{"compound": "NaFeO2", "space_group": "Pna21", "method": "HSE06 hybrid DFT", "largest site-resolved magnetic moment [μ_B]": 3.74, "magnetization [T]": 0.00, "energy advantage of parallel spin alignment over the best alternative arrangement [meV per magnetic atom]": -282, "experiment": "ordered moment = 4.2 μB (β, for Fe, 290 K); NaFeO2 (R-3m): saturation moment per atom = 1.25 μB (in a saturating field, pulsed-field magnetization to 25 T)"}
{"compound": "tetragonal intermetallic Fe₄Zn₅", "space_group": "I4/mmm", "method": "r2SCAN meta-GGA", "largest site-resolved magnetic moment [μ_B]": 2.80, "magnetization [T]": 1.07, "magnitude of the spin polarization at the Fermi level [%]": 30, "energy advantage of parallel spin alignment over the best alternative arrangement [meV per magnetic atom]": 15}